{"compound": "4H-SiC (10-10) surface", "system": "8.0 Å thick hydrogen-passivated film", "method": "DFT-LDA", "ionization potential (IP) [eV]": 5.15}
{"compound": "Ga4AlP4As (100) surface", "space_group": "Imm2", "system": "film thickness 5.8 Å", "method": "MS2", "ionization potential (IP) [eV]": 5.50}
{"compound": "zinc-blende AlAs", "space_group": "F-43m", "system": "(110) surface, 10.1 Å film", "method": "r2SCAN meta-GGA", "ionization potential (IP) [eV]": 5.62, "experimental value": "AlAs (F-43m): ionisation energy 6 eV"}
{"compound": "CsRbI2", "space_group": "R-3m", "system": "(11-20) surface, 8.1 Å film", "method": "DFT (PBE)", "ionization potential (IP) [eV]": 5.01}
{"compound": "orthorhombic GeS", "system": "atomically thin sheet, 1 monolayer", "method": "rev-vdW-DF2", "ionization potential (IP) [eV]": 5.11, "experimental value": "GeS (orthorhombic (GeS-type, Pnma)): ionisation energy 5.7 eV (photoemission)"}
{"compound": "ZrSiN2F2", "system": "(010)-oriented film, thickness t ≈ 7 Å (ordered-cell indices), Cl substitution at the outermost F sites", "method": "DFT-LDA", "ionization potential (IP) [eV]": 5.97}
{"compound": "W3SeS5", "system": "sheet", "method": "DFT (PBE)", "remark": "doubtful", "ionization potential (IP) [eV]": 5.32}
{"compound": "CdHgZn2S4 (010) surface", "space_group": "Cm", "system": "film thickness 3.9 Å", "method": "DFT (PBE)", "ionization potential (IP) [eV]": 6.01}
{"compound": "zinc-blende ZnSe (110) surface", "space_group": "F-43m", "system": "film thickness 12.0 Å", "method": "PBE0@PBE", "ionization potential (IP) [eV]": 6.75, "experimental value": "ionisation energy 6.82 eV ((110) face, photothreshold)"}
{"compound": "Bi4SeTe5", "space_group": "P2/m", "system": "atomically thin sheet, 2-layer", "method": "HSE06 hybrid DFT", "ionization potential (IP) [eV]": 5.30}
{"compound": "AuLiTe4", "space_group": "P2/c", "system": "(010) surface, 13.1 Å film", "method": "DFT (PBE)", "ionization potential (IP) [eV]": 4.17}
{"compound": "SnGeO4 (100) surface", "space_group": "P-42_1m", "system": "film thickness 9.3 Å", "method": "DFT-LDA", "ionization potential (IP) [eV]": 8.22}